First-principles data

Compound  Space group  System  Functional  Remark  Theoretical bandgap energy [eV]  observed
SnGe4Si  C2  +3.6% shear strain between [100] and [010]  LDA  doubtful: the k-points may have missed a band edge, or a crossing of bands  0.17  -
InGaN2  #115  -  GW (G0W0@PBE)  -  0.90  In0.5Ga0.5N (alloy, wurtzite, P63mc): band gap = 1.75 eV (film, 295 K, optical absorption)
CsLuC2O6  #15  +1% uniaxial strain along [100]  r2SCAN  -  5.02  -
HfZrS2Se2  -  sheet, +2% biaxial strain in its plane  PBE  -  0.82  -
LuAgS2  #141  +0.8% biaxial strain in the (100) plane  HSE06@PBE  -  1.72  -
GaAlN2  #156  +0.5% biaxial strain in the (0001) plane  HSE06@PBE  -  3.93  -
InGaSc2N4  #82  at 10 GPa  GLLB-SC  -  4.58  -
GaAl3N4  #215  -  PBE0  -  5.38  Al0.75Ga0.25N (alloy, wurtzite, P63mc): band gap = 5.25 eV (film, 300 K, deep-UV photoluminescence)
zinc-blende SiC  -  -  r²SCAN+D4  -  1.72  band gap = 2.4 eV (3C, 300 K)
Sc2GeSiO7  #8  +0.8% biaxial strain in the (001) plane  HSE06  -  6.49  -
HfTa2NbO8  #44  -  r2SCAN  -  0.00  -
BaCa2Ti3O9  #65  -  TPSS  -  2.07  -
IrNi3Si4  Pm  +1.5% biaxial strain in the (010) plane  r2SCAN  -  0.00  -
SrPbTi2O6  #107  on the lattice of BaSrTi2O6  PBEsol0  -  4.17  Pb0.5Sr0.5TiO3 (alloy): optical gap = 3.55 eV (film)
InBN2  #59  -  optB88-vdW  -  0.61  -
GaAl2P3  #156  -  GW (G0W0@PBE)  -  2.19  -
ReIrCu2N6  R-3  -  optB88-vdW  -  0.00  -
SrBa2F6  #164  +1.12% shear strain between [0001] and [11-20]  rev-vdW-DF2  -  6.54  -
KBe2BO3H2  #155  on the lattice of KBe2BO3F2  HSE06@PBE  -  5.95  -
CaPbTe2  #123  +1.6% biaxial strain in the (001) plane  optB88-vdW  -  1.07  -
cubic BaCl2  Fm-3m  +1.5% uniaxial strain along [001], other dimensions held  r2SCAN  -  5.92  -
K2Ge2Se5  #11  +6.75% shear strain between [001] and [010]  MS2  doubtful: the k-points may have missed a band edge, or a crossing of bands  2.22  -
α-BiFeO3  -  -  r2SCAN  -  1.86  -
Ba2HfZrO6  #123  at 6 GPa  vdW-DF  -  3.45  -
orthorhombic MgSiN2  -  +1.2% uniaxial strain along [010]  HSE03  -  5.22  unstrained MgSiN2 (Pna21): band gap = 5.6 eV (X-ray emission and absorption)
Hg8S2Se3Te3  #6  on the lattice of Cd8S2Se3Te3  LDA  -  0.00  -
Ba3Mg2CdB3O9F3  R3  -  HSE06@PBE  -  5.17  -
Al8N5P3  #156  -  r2SCAN  -  0.00  -
CdHgSTe  P3m1  -1.5% biaxial strain in the (0001) plane  TASK  doubtful: so small a gap may close between the k-points  0.06  -
4H hexagonal Ag  -  +1.5% uniaxial strain along [1-100], other dimensions held  PBE  -  0.00  unstrained Ag (Fm-3m): band gap = 0 eV (a metal, no gap)
Cd4ZnTe5  #44  -  r2SCAN  -  1.21  Cd4ZnTe5 (alloy, F-43m): band gap = 1.57 eV (300 K, optical transmission cut-on)
Cd4Zn2S5Te  P3m1  at 0.5 GPa  r²SCAN+D3(BJ)  -  0.74  -